- HfTiNS (R3m): LDA average volume per atom 12.6 Å³ per atom
- Sn6STe5 (P-3m1), -3% biaxial strain in the (10-10) plane: PBEsol average volume per atom 28.8 Å³ per atom
- Ti<sub>2</sub>Pt<sub>2</sub>GeSi (R3m): rev-vdW-DF2 average volume per atom 17.4 Å³ per atom
- AuCuZn<sub>2</sub> (Pmmn): AM05 average volume per atom 13.6 Å³ per atom; vs measured: AuCuZn2 (Fm-3m): volume = 14.26 Å³/atom (diffraction)